DFT results

MgCd4Se5 (R3m); PBEsol; elastic constant C13: 35.97 GPa; elastic constant C33: 79.84 GPa; elastic constant C44: 13.25 GPa; Poisson's ratio (Voigt–Reuss–Hill average): 0.364; polycrystalline longitudinal elastic wave velocity vl: 3.703 km s⁻¹; shear sound speed (polycrystalline): 1.715 km s⁻¹
MgCdSnS3 (P3m1); PBEsol; elastic constant C13: 55.42 GPa; elastic constant C33: 114.6 GPa; elastic constant C44: 37.77 GPa; Poisson's ratio (Voigt–Reuss–Hill average): 0.304; polycrystalline longitudinal elastic wave velocity vl: 4.990 km s⁻¹; shear sound speed (polycrystalline): 2.647 km s⁻¹
trigonal Cd₄Mg₂STe₅ (No. 156); PBEsol; elastic constant C13: 28.35 GPa; elastic constant C33: 68.89 GPa; elastic constant C44: 11.71 GPa; Poisson's ratio (Voigt–Reuss–Hill average): 0.350; polycrystalline longitudinal elastic wave velocity vl: 3.440 km s⁻¹; shear sound speed (polycrystalline): 1.651 km s⁻¹
rhombohedral CdAlAsS (No. 160); PBEsol; elastic constant C13: 41.80 GPa; elastic constant C33: 124.0 GPa; elastic constant C44: 23.92 GPa; Poisson's ratio (Voigt–Reuss–Hill average): 0.316; polycrystalline longitudinal elastic wave velocity vl: 4.896 km s⁻¹; shear sound speed (polycrystalline): 2.539 km s⁻¹
tetragonal Li₂GeN₂ (No. 139); AM05; elastic constant C13: 32.72 GPa; elastic constant C33: 130.7 GPa; elastic constant C44: 1.92 GPa; Poisson's ratio (Voigt–Reuss–Hill average): 0.383
CuAl3P2S2 (P-4m2); PBEsol; elastic constant C13: 70.14 GPa; elastic constant C33: 119.9 GPa; elastic constant C44: 50.49 GPa; Poisson's ratio (Voigt–Reuss–Hill average): 0.306; polycrystalline longitudinal elastic wave velocity vl: 6.952 km s⁻¹; shear sound speed (polycrystalline): 3.674 km s⁻¹
B7NAs6 (R3); PBEsol; elastic constant C13: 46.99 GPa; elastic constant C33: 386.3 GPa; elastic constant C44: 129.8 GPa; Poisson's ratio (Voigt–Reuss–Hill average): 0.153; polycrystalline longitudinal elastic wave velocity vl: 8.120 km s⁻¹; shear sound speed (polycrystalline): 5.197 km s⁻¹
tetragonal Cs₂AgBr (No. 123); PBEsol; elastic constant C13: 7.51 GPa; elastic constant C33: 23.91 GPa; elastic constant C44: 8.56 GPa; Poisson's ratio (Voigt–Reuss–Hill average): 0.234; polycrystalline longitudinal elastic wave velocity vl: 2.212 km s⁻¹; shear sound speed (polycrystalline): 1.303 km s⁻¹
tetragonal Zr₂VC₂N (No. 139); PBEsol; elastic constant C13: 107.7 GPa; elastic constant C33: 593.8 GPa; elastic constant C44: 161.9 GPa; maximum spin magnetic moment on a single atom: 0.173 μ_B; intraband plasma frequency ωp (isotropic average): 4.901 eV; ħω_p,ab: 4.490 eV
δ′-NbN (No. 194), pressure: 2.5 GPa; PBEsol; elastic constant C13: 190.5 GPa; elastic constant C33: 677.0 GPa; elastic constant C44: 220.0 GPa; Poisson's ratio (Voigt–Reuss–Hill average): 0.247; polycrystalline longitudinal elastic wave velocity vl: 8.646 km s⁻¹; shear sound speed (polycrystalline): 5.014 km s⁻¹ [measured: NbN (hexagonal epsilon-NbN, P63/mmc) at ambient pressure: Poisson's ratio 0.272 (ceramic, 300 K, ultrasonic interferometry), longitudinal speed of sound 8.77 km/s (ceramic, 300 K, ultrasonic interferometry), transverse speed of sound 4.91 km/s (ceramic, 300 K, ultrasonic interferometry)]
LaScGa2 (P4/mmm); HISS; elastic constant C13: 48.66 GPa; elastic constant C33: 124.5 GPa; elastic constant C44: 60.72 GPa; Poisson's ratio (Voigt–Reuss–Hill average): 0.250
trigonal ordered W₀.₅Mo₀.₅N (No. 156); PBEsol; elastic constant C13: 249.0 GPa; elastic constant C33: 678.4 GPa; elastic constant C44: 50.14 GPa; intraband plasma frequency ωp (isotropic average): 5.197 eV; ħω_p,ab: 4.568 eV; Drude plasma energy ħω_p along the c axis: 6.268 eV
tetragonal Sc₂SiO₅ (No. 141); PBEsol; elastic constant C13: 111.0 GPa; elastic constant C33: 218.6 GPa; elastic constant C44: 93.42 GPa; Poisson's ratio (Voigt–Reuss–Hill average): 0.275; polycrystalline longitudinal elastic wave velocity vl: 9.417 km s⁻¹; shear sound speed (polycrystalline): 5.248 km s⁻¹
tetragonal Hf₂RuRh (No. 123); PBEsol; elastic constant C13: 173.0 GPa; elastic constant C33: 255.7 GPa; elastic constant C44: 72.05 GPa; intraband plasma frequency ωp (isotropic average): 5.245 eV; ħω_p,ab: 5.204 eV; Drude plasma energy ħω_p along the c axis: 5.327 eV
rhombohedral Sr₂PtZn (No. 160); PBEsol; elastic constant C13: 11.78 GPa; elastic constant C33: 27.61 GPa; elastic constant C44: 6.11 GPa; intraband plasma frequency ωp (isotropic average): 3.614 eV; ħω_p,ab: 3.615 eV; Drude plasma energy ħω_p along the c axis: 3.611 eV
hexagonal BaAuCu (No. 187); PBEsol; elastic constant C13: 36.54 GPa; elastic constant C33: 57.44 GPa; elastic constant C44: 23.61 GPa; intraband plasma frequency ωp (isotropic average): 4.014 eV; ħω_p,ab: 4.349 eV; Drude plasma energy ħω_p along the c axis: 3.243 eV